Calculated properties

At the DFT (PBE) level, antimony(III) oxide fluoride (SbOF) (space group P2₁/m, #11) shows a volume of 16.8 Å³ per atom. As measured, SbOF (Pnma) has a volume of 16.62 Å³/atom (diffraction).

At the r²SCAN+rVV10 level, Li3InCl6 (space group C2) shows a volume of 20.5 Å³ per atom.

According to DFT (PBE), Co₅Pt₁₃Sn₂ (space group Cmmm, #65) has a volume of 15.2 Å³ per atom.

According to DFT (r2SCAN), Sc4Ir7As6 (space group Im-3m) has a volume of 16.1 Å³ per atom.

According to DFT (r2SCAN), BaRhO3 (space group P63/mmc) has a volume of 14.3 Å³ per atom.

According to r²SCAN+D4, AlO(OH) (space group Cmc21) has a volume of 7.9 Å³ per atom. Measurements on it find a volume of 8.16 Å³/atom (diffraction).

At the r²SCAN+rVV10 level, rocksalt manganese mononitride shows a volume of 9.1 Å³ per atom.

According to DFT (r2SCAN), Ba₂TaN₃ (space group Cmc2₁, #36) has a volume of 21.1 Å³ per atom.

At the DFT (PBE) level, IrTeBr (space group F4̄3m, #216) shows a volume of 28.9 Å³ per atom.

According to r²SCAN+D4, S₄O₅F₈ (space group P1, #1) has a volume of 15.0 Å³ per atom.

According to r²SCAN+U, Mn₄O₃F₄ (space group Fdd2, #43) has a volume of 11.7 Å³ per atom.

According to DFT (r2SCAN), Ta₂ON₂ (space group Pnma, #62) has a volume of 10.0 Å³ per atom.

At the DFT (r2SCAN) level, HfZrB₄ (space group P6/mmm, #191) shows a volume of 10.1 Å³ per atom.

According to DFT (r2SCAN), La₃Pd₂Sn₃ (space group Cmcm, #63) has a volume of 26.6 Å³ per atom.

At the DFT (r2SCAN) level, Ag2CdGeS4 (space group Pmn21) shows a volume of 23.0 Å³ per atom.

According to DFT (r2SCAN), Si₃B₃N₇ (space group R3, #146) has a volume of 8.2 Å³ per atom.

At the rev-vdW-DF2 level, 3R-WS2 (space group R3m) shows a volume of 18.0 Å³ per atom. Experimentally, WS2 (R3m) has a volume of 17.74 Å³/atom (diffraction).

At the DFT (r2SCAN) level, Co₃Pt (space group Pm3̄m, #221) shows a volume of 12.2 Å³ per atom.

According to r²SCANh, ScVCl2F4 (space group P1) has a volume of 16.1 Å³ per atom.

According to DFT (r2SCAN), SrCuP (space group P63/mmc) has a volume of 20.7 Å³ per atom.

At the hybrid DFT (HSE06) level, LaOS (space group Cmce, #64) shows a volume of 19.4 Å³ per atom. When it is measured, the volume is 19.43 Å³/atom (diffraction).

At the DFT (r2SCAN) level, BaCdBiSb (space group I4/mmm, #139) shows a volume of 33.5 Å³ per atom.

According to DFT (r2SCAN), W₂Ir₂PtB₅ (space group Imm2, #44) has a volume of 10.8 Å³ per atom.

At the DFT (r2SCAN) level, Zr₉Ti₃Al₄ (space group P6̄m2, #187) shows a volume of 19.9 Å³ per atom.